First-principles data

[r2SCAN+U] (100) K₂NaNiF₆ surface [I4/mmm], outermost layer 2 F, subsurface K₂NaNiF₂, from the bulk band edges: electron affinity χ = 6.4 eV
[r2SCAN+rVV10] (111̄) AgInTeS surface [Cc], outermost layer Ag, subsurface S, from the bulk band edges: electron affinity χ = 5.0 eV
[r2SCAN+rVV10] (102̄) BiAs₃S₆ surface [P2₁/m], outermost layer Bi, subsurface S, from the bulk band edges: electron affinity χ = 4.4 eV
[r²SCAN] (101̄4) AgIrF₆ surface [R3̄], outermost layer F, subsurface F, from the bulk band edges: electron affinity χ = 7.2 eV
[r²SCAN] Ag2SbBS4 [Pmn21], (100) surface, ending in half a plane of Ag over S, SbBS2, S, 2 Ag and S, from the bulk band edges: electron affinity χ = 4.6 eV
[HSE] (101̄4) TlTmTe₂ surface [R3̄m], outermost layer Te, subsurface TlTm, from the bulk band edges (remark: 4f levels left out): electron affinity χ = 3.0 eV
[HSE] (010) orthorhombic BaSi₂ surface [Pnma], outermost layer Si, subsurface Ba₂Si₂, from the bulk band edges: electron affinity χ = 2.8 eV [experiment: BaSi2 (Pnma): electron affinity = 3.2 eV (film)]
[HSE] (102) chalcopyrite AgAlTe₂ surface, outermost layer Te, subsurface Ag₂Al₂Te₂, from the bulk band edges: electron affinity χ = 3.5 eV